First-principles data

When Lu3InS (space group Pm-3m, No. 221) (using the Sc3InS cell parameters) is calculated with optB86b-vdW, the density of states within about 0.2 eV of the Fermi level is 0.374 states/eV per atom. When La2GaCoO6 (space group R-3, No. 148) (using the La2InGaO6 cell parameters) is calculated with PET-OMat-S (machine-learned potential), the lowest optical phonon at the zone centre (negative if imaginary) is -32.32 cm⁻¹. We ran r2SCAN meta-GGA on Ruddlesden-Popper distrontium titanate ((110) biaxial strain, ε = +1%) and found that its energy relative to the unstrained cell is 2.133 meV/atom and its mean in-plane stress, positive in tension is 2.702 GPa. We ran PET-OMat-S (machine-learned potential) on YPd2AlGa2 (space group P-3m1, No. 164) and found that its bulk modulus is 93 GPa. When CaMg2Sb2 (space group P-3m1, No. 164) (pressure: 4 GPa) is calculated with GGA-PBEsol, the elastic constant C33 is 87.21 GPa, the elastic constant C44 is 37.49 GPa, the Poisson's ratio (Hill average) is 0.271, the longitudinal speed of sound in a polycrystal is 4.849 km/s, the transverse speed of sound in a polycrystal is 2.720 km/s and the elastic Debye temperature is 305.3 K. When CaMg2Sb2 (P-3m1) at ambient pressure is measured, the longitudinal speed of sound is 4.33 km/s (polycrystal) and the transverse speed of sound is 2.716 km/s (polycrystal). We ran r2SCAN meta-GGA on BaPdZn2Ga (space group Imm2) (at 2 GPa) and found that its lowest optical phonon at the zone centre (negative if imaginary) is 40.48 cm⁻¹. We ran GGA-PBEsol on Zn4Se3Te (space group Cm) and found that its bulk modulus is 60 GPa. When Pt3Cd2Cu (space group P-3m1, No. 164) is calculated with HSEsol, the volume is 15.5 Å³/atom.